DFT results

Crystal & Space group & System & lab value & Functional & Remark & Result \\
\hline
Zr4Ru3Rh & Amm2 & - & - & r2SCAN & - & formation energy -0.65 eV/atom \\
fergusonite NbLaO$_4$ & C2/c, monoclinic & Ir$_\text{Nb}$, 1/4 substitution & undoped NbLaO4 (monoclinic fergusonite, C2/c): band gap 4.35 eV (powder, UV-vis diffuse reflectance) & HSE06 & - & calculated widest gap near the Fermi level 1.539 eV; calculated gap between filled and empty levels 1.539 eV; net spin moment of the cell 2 μB \\
Ga$_7$N$_3$Sb$_2$As$_2$ & P1, triclinic & - & - & rMS-RPBEl & doubtful: it includes the strain energy of another functional's geometry & energy of mixing from Ga7N3As4 and Ga7N3Sb4 in the R3 structure 17.84 meV/atom \\
Cu2ZnAl2 & P2/c & - & - & HISS & - & density of states within about 0.4 eV of the Fermi level 0.181 states/eV per atom \\
ZrTi$_2$CrN$_4$ & P4/mmm, tetragonal & - & - & r2SCAN & - & density of states within about 0.4 eV of the Fermi level 0.412 states/eV per atom; spin polarisation near the Fermi level 3.26 %; largest spin moment on one atom 2.705 μB \\
Al$_3$GaIn$_2$P$_6$ & P3m1, trigonal & Si$_\text{In}$ (site 1 of 2), 1/6 substitution & - & HSE06 & doubtful: it includes the strain energy of another functional's geometry & substitution energy 1.15 eV \\
BiPtBaO$_6$ & P312, trigonal & neutral H$_\text{i}$, simulation box of 27 atoms & - & optB86b-vdW & - & density of states within about 0.4 eV of the Fermi level 0.559 states/eV per atom \\
Au$_3$Pd$_5$ & Cmmm, orthorhombic & - & - & PET-MAD-S 1.6 (machine-learned potential) & - & volume 16.0 Å³/atom \\